First-principles data

| Formula | Symmetry | Case | Functional | Result | lab value |
|---|---|---|---|---|---|
| monoclinic TaNi3 | - | - | DFT-LDA | local spin moment on Ni 0.00 μ_B | - |
| RbBiGeS4 | No. 14 | on the r2SCAN+rVV10 structure | GLLB-SC | calculated E_gap 3.27 eV | RbBiGeS4 (monoclinic): band gap 2.23 eV |
| wurtzite GaN | P63mc | - | r2SCAN+rVV10 | compression modulus 201 GPa | bulk modulus 188 GPa (hexagonal) |
| PbVO2(SeO3)F | No. 61 | - | DFT (PBEsol) | cell volume per atom 14.3 Å3/atom | volume 14.46 Å³/atom (293 K, diffraction) |
| LiYF4 | I41/a | - | DFT-LDA | C33 184 GPa; C44 41.8 GPa; C66 22.3 GPa | C33 156 GPa (ultrasonic), C44 40.6 GPa (ultrasonic), C66 17.7 GPa (single crystal) |
| CuAl2-type Zr2Ni | - | - | PBE+D3 | local spin moment on Ni 0.00 μ_B | - |
| gamma'-MoC | P63/mmc | - | revTPSS | formation enthalpy 0.00 eV/atom | MoC (phase not stated): formation enthalpy -2 kcal/mol (298 K) |
| triclinic CuWO4 | - | - | PBE+D3 | unit-cell parameter a 4.734 Å; b-axis length 4.899 Å; unit-cell edge length c 5.939 Å; lattice angle α 87.56 degrees; beta 81.73 degrees; unit-cell parameter γ 86.86 degrees | a = 4.709, b = 5.845, c = 4.884 Å (triclinic cuproscheelite, powder x-ray diffraction, on the paper's own axes) |
| intermetallic GdRu2 | No. 194 | - | r2SCAN meta-GGA | unit-cell parameter a 5.260 Å; unit-cell edge length c 8.964 Å | a = 5.271, c = 8.904 Å (MgZn2 type) |
| chalcopyrite CdSiAs2 | I-42d | - | r2SCAN0 | calculated E_gap 2.44 eV | band gap 1.52 eV (chalcopyrite, 300 K, direct, undoped) |
| tetragonal SrC2 | - | - | r2SCAN meta-GGA | cell volume per atom 19.1 Å3/atom | volume 19.09 Å³/atom (diffraction) |
| trirutile ZnTa2O6 | - | - | HSE06 hybrid DFT | cell volume per atom 11.5 Å3/atom | ZnTa2O6 (Pbcn): volume 11.32 Å³/atom (diffraction) |